DFT results

Calculations on cubic KMnF₃ with r²SCAN+U (remark: in its own antiferromagnetic order) yield a net magnetization of 0.00 μB per atom.
Calculations on ilmenite CoTiO₃ with vdW-DF2 (remark: in its own antiferromagnetic order) yield a net magnetization of 0.00 μB per atom.
Calculations on K₆Yb₃P₅S₂₀ in C2/c with PBEsol yield a net magnetization of 0.09 μB per atom.
With vdW-DF3-opt2, we obtain for TiAu₂ in I4/mmm (remark: in its own antiferromagnetic order) a net magnetization of 0.00 μB per atom.
Calculations on Heusler Ru₂MnGe with BEEF-vdW (remark: in its own antiferromagnetic order) yield a net magnetization of 0.00 μB per atom.
Calculations on CsCl-type YIr with r²SCAN+rVV10 (remark: in its own antiferromagnetic order) yield a net magnetization of 0.00 μB per atom.
Calculations on CeSn₃ in Pm3̄m with RPBE (remark: in its own antiferromagnetic order) yield a net magnetization of 0.00 μB per atom.
When FeNi3 (Pm-3m) is measured, the saturation moment per atom is 1.183 μB (magnetic induction). With HSE06+D3, we obtain for L12 FeNi₃ in Pm3̄m a net magnetization of 1.51 μB per atom.
Calculations on Magnéli phase V₅O₉ in P1̄ with vdW-DF2 yield a net magnetization of 0.50 μB per atom.
With HSE06, we obtain for A15 Cr₃Ga in Pm3̄n (remark: in its own antiferromagnetic order) a net magnetization of 0.00 μB per atom.
Calculations on Cu3Au-type HfRh₃ with LDA yield a net magnetization of 0.00 μB per atom.
Calculations on FeO in Fm3̄m with r²SCAN+D3 (remark: in its own antiferromagnetic order) yield a net magnetization of 0.00 μB per atom.
Calculations on bixbyite Gd₂O₃ with BLYP yield a net magnetization of 0.00 μB per atom.
With r²SCANh, we obtain for K2FeGe3Se8 in P21 a net magnetization of 0.00 μB per atom.
Calculations on UO in Fm3̄m with vdW-DF3-opt2 yield a net magnetization of 0.95 μB per atom.
Experiment gives CuAs2O4 (P42/mbc) a net moment of 0.15 μB/atom (at 1.85 K, by SQUID magnetometry, on randomly oriented crystals). Calculations on CuAs2O4 in P42/mbc with PBE (remark: in its own antiferromagnetic order) yield a net magnetization of 0.00 μB per atom.
Experimentally, LiCuVO4 (Imma) has a saturation moment per atom of 0.1643 μB (single crystal, in a saturating field, along c, 1.3 K, pulsed-field magnetisation). With PBE0, we obtain for LiCuVO4 in Imma (remark: in its own antiferromagnetic order) a net magnetization of 0.00 μB per atom.
As measured, Sc3In (P63/mmc) has a saturation moment per atom of 0.0338 μB. Calculations on hexagonal Sc₃In with r2SCAN yield a net magnetization of 0.47 μB per atom.
With PBE+U, we obtain for kamiokite (Fe₂Mo₃O₈) (remark: in its own antiferromagnetic order) a net magnetization of 0.00 μB per atom.
Calculations on NaCrSi₂O₆ in C2/c with rVV10 (remark: in its own antiferromagnetic order) yield a net magnetization of 0.00 μB per atom.
With LDA, we obtain for Gd2CuO4 in I4/mmm (remark: in its own antiferromagnetic order) a net magnetization of 0.00 μB per atom.
With r²SCANh, we obtain for La4Ni3O10 in Cmce a net magnetization of 0.24 μB per atom.
Calculations on Th3P4-type Nd₃Te₄ with SCAN (remark: 4f moments left out) yield a net magnetization of 0.00 μB per atom.
With HSEsol, we obtain for alpha-GdC₂ (remark: in its own antiferromagnetic order) a net magnetization of 0.00 μB per atom.
Calculations on EuPd₂Si₂ in I4/mmm with PBEsol (remark: in its own antiferromagnetic order) yield a net magnetization of 0.00 μB per atom.
With r2SCAN, we obtain for A15 V3Ge in Pm-3n a net magnetization of 0.13 μB per atom.
With revTPSS, we obtain for 2-MnP₄ a net magnetization of 0.00 μB per atom.
With PBE, we obtain for La₃Si₂ in P4/mbm a net magnetization of 0.00 μB per atom.
Experimentally, FeGe (P213) has a net moment of 0.5 μB/atom (on a bulk sample). Calculations on hexagonal FeGe in P6/mmm with AM05 (remark: in its own antiferromagnetic order) yield a net magnetization of 0.00 μB per atom.
With vdW-DF2, we obtain for orthorhombic YFeO₃ (remark: in its own antiferromagnetic order) a net magnetization of 0.00 μB per atom.
With PBE+D3, we obtain for C15 NbCr₂ in Fd3̄m a net magnetization of 0.00 μB per atom.
Calculations on orthorhombic Cr₇C₃ with BLYP yield a net magnetization of 0.00 μB per atom.